DFT results

Compound & Symmetry & Functional & Remark & Computed band gap Eg [eV] & measured \\
\hline
Pb2MoO5 (dilead molybdate) & I4mm & DFT-HSE06 & - & 3.38 & Pb2MoO5 (C2/m): band gap = 4.25 eV (single crystal, optical absorption edge) \\
gold chromium telluride (AuCrTe2) & Cm & DFT-HSE06 & not the ground state & 0.00 & - \\